Computed values

Q: What does DFT-r2SCAN give for Sn5C4Ge (space group Imm2)?
A: The formation energy per atom is 0.70 eV/atom.

Q: What does PET-MAD-S 1.6 (machine-learned potential) give for K2AuAs (space group Cmcm) (-2% biaxial strain in the (001) plane)?
A: The E$_{strained}$ − E$_{unstrained}$ is 3.253 meV per atom and the ⟨σ$_{∥}$⟩ (tension positive) is -0.938 GPa.

Q: What does BLYP give for tetragonal BaBi$_{2}$Pb (space group P4/mmm) (remark: doubtful)?
A: The mean Fermi speed is 5.608 10⁵ m/s.

Task: estimate the DFT-r2SCAN result for orthorhombic KNaNiF$_{4}$ (space group Fmm2) (-1% (001) biaxial strain).
Answer: average electron effective mass 4.95 m_0

Q: What does DFT-r2SCAN give for orthorhombic LiNiMnO$_{4}$ (space group Imma)?
A: The largest single-site spin moment (m$_{max}$) is 2.910 μB.

Task: estimate the DFT-PBEsol result for willemite-II Si$_{3}$N$_{4}$ (uniaxial [001] strain of +3%) (remark: doubtful).
Answer: direction-averaged hole mass m$_{h}$ (harmonic mean) 1.337 m_0

Q: What does PBE+U give for EuPdRhGe2 (space group P4/nmm)?
A: The average volume per atom is 19.4 Å³ per atom.

Q: What does DFT-r2SCAN give for MgSnGe2Sb4 (space group Cm) (+3% uniaxial strain along [010])?
A: The electronic density of states near the Fermi level (within about 0.2 eV) is 0.359 states/eV per atom and the axial stress under uniaxial loading (tensile positive) is 1.284 GPa.

Task: estimate the DFT-r2SCAN result for trigonal CaMn$_{2}$Sb$_{2}$ (space group P-3m1) (pressure: 2 GPa).
Answer: magnetic moment 0.00 μB/atom

Task: estimate the DFT-PBEsol result for tetragonal BaMnSb$_{2}$ (space group I4/mmm) (pressure: 1 GPa).
Answer: average volume per atom 28.2 Å³ per atom
Experiment gives BaMnSb2 (I4/mmm) at ambient pressure a volume of 31.22 Å³/atom (diffraction).

Task: estimate the DFT-PBE result for monoclinic TiNbGe$_{2}$Si$_{2}$ (space group C2) (+2.25% shear, axes [010] and [100]).
Answer: electronic density of states near the Fermi level (within about 0.2 eV) 0.280 states/eV per atom

Task: estimate the DFT (LDA) result for hexagonal Ge$_{3}$C (space group P-6m2) (remark: doubtful).
Answer: electronic density of states near the Fermi level (within about 0.2 eV) 0.129 states/eV per atom

Q: What does HSEsol give for monoclinic NiP$_{2}$ (+0.8% (100) biaxial strain) (remark: doubtful: the k-points may have missed a band edge, or a crossing of bands)?
A: The computed minimum direct energy gap is 1.412 eV.
In the lab, unstrained NiP2 (monoclinic, C2/c) shows a band gap of 0.5 eV (polycrystal, thermal gap extrapolated to 0 K, resistivity vs temperature).

Q: What does DFT-PBEsol give for trigonal AlB$_{2}$N$_{2}$P (space group P3m1)?
A: The average electron effective mass is 0.40 m_0.

Task: estimate the PET-OMat-S+D3(BJ) (machine-learned potential) result for hexagonal AlB$_{5}$N$_{6}$ (space group P-62m).
Answer: average volume per atom 9.4 Å³ per atom

Q: What does PET-OMAD-S (machine-learned potential) give for hexagonal BaBr$_{2}$ (space group P-62m) (fixed BaCl$_{2}$ cell)?
A: The Voigt–Reuss–Hill shear modulus is 19.75 GPa, the isotropic Young's modulus in the Voigt–Reuss–Hill (VRH) scheme is 53.44 GPa, the c$_{11}$ is 87.00 GPa, the c$_{12}$ is 50.23 GPa, the c$_{13}$ is 50.01 GPa and the c$_{33}$ is 73.06 GPa.

Q: What does DFT-r2SCAN give for defect chalcopyrite CdAl$_{2}$S$_{4}$ (space group I-4) (remark: doubtful)?
A: The direction-averaged hole mass m$_{h}$ (harmonic mean) is 1.881 m_0.

Q: What does DFT-PBE give for rhombohedral ZnSnN$_{2}$ (space group R3m)?
A: The a-axis lattice constant is 3.423 angstrom, the lattice parameter c is 16.62 angstrom, the calculated density is 6.265 g/cm³ and the average nearest-neighbour interatomic distance is 2.064 angstrom.

Q: What does DFT-PBEsol give for triclinic Hf$_{2}$ZrSnO$_{8}$ (space group P1) (+2.4% strain along the [001] axis, no transverse cell relaxation)?
A: The average electron effective mass is 1.34 m_0.

Q: What does DFT-r2SCAN give for cubic K$_{2}$TeCl$_{6}$ (pressure: 4 GPa)?
A: The average volume per atom is 25.1 Å³ per atom.
Experiment gives K2TeCl6 (Fm-3m) at ambient pressure a volume of 28.96 Å³/atom (diffraction).

Task: estimate the PBE0 result for monoclinic Mg$_{4}$ZnCdO$_{6}$ (space group Pm) ((001) in-plane biaxial strain of +1%, no out-of-plane cell relaxation).
Answer: computed minimum direct energy gap 4.775 eV

Task: estimate the PBE0@PBE result for an isolated sheet of BiSbTe$_{3}$ (under an in-plane biaxial strain of -1%) (remark: doubtful: the step to a band edge, which was taken from another method's bands, may not hold here).
Answer: ionization potential 5.43 eV

Q: What does DFT-PBEsol give for Ba2MnNiO6 (space group P4/mmm) (+0.5% uniaxial strain along [110])?
A: The electronic density of states near the Fermi level (within about 0.2 eV) is 0.989 states/eV per atom, the DOS spin polarization near E$_{F}$ is 3.64 % and the largest single-site spin moment (m$_{max}$) is 2.345 μB.

Q: What does DFT-PBE give for orthorhombic SnO$_{2}$ (space group C222$_{1}$)?
A: The lowest optical-branch frequency at the BZ center (negative for an imaginary mode) is -55.17 1/cm.

Task: estimate the HSE06@PBE result for InBPSb (space group R3m) (at 3 GPa).
Answer: computed VBM–CBM gap 0.95 eV

Task: estimate the DFT-PBEsol result for trigonal CaBe$_{2}$N$_{2}$ (space group P-3m1) (remark: without LO-TO splitting).
Answer: highest-frequency Γ mode without LO–TO splitting 811 1/cm

Q: What does PET-OMat-S (machine-learned potential) give for orthorhombic PbGeSSe (space group Pmm2)?
A: The formation energy per atom is -0.34 eV/atom.

Q: What does WC give for tetragonal Na$_{2}$HgO$_{2}$ (space group I4/mmm) (+0.8% (001) biaxial strain)?
A: The average electron effective mass is 0.55 m_0.

Task: estimate the DFT-PBE result for rhombohedral HfZr$_{2}$Nb$_{2}$O$_{10}$ (space group R-3m) (-2% (0001) biaxial strain).
Answer: E$_{strained}$ − E$_{unstrained}$ 6.706 meV per atom and ⟨σ$_{∥}$⟩ (tension positive) -5.392 GPa

Task: estimate the PET-OMAD-S (machine-learned potential) result for InNa3Se2 (space group Pmmm).
Answer: average volume per atom 31.4 Å³ per atom

Q: What does MACE-MPA-0 (machine-learned potential) give for orthorhombic NiGe (space group Pnma) (uniaxial [100] strain of +1.6%)?
A: The average volume per atom is 13.7 Å³ per atom.
In the lab, unstrained NiGe (Pnma) shows a volume of 13.40 Å³/atom (diffraction).

Task: estimate the revPBE result for cubic Mn$_{3}$ZnN (space group Pm-3m) (remark: not the ground state).
Answer: magnetic moment 0.92 μB/atom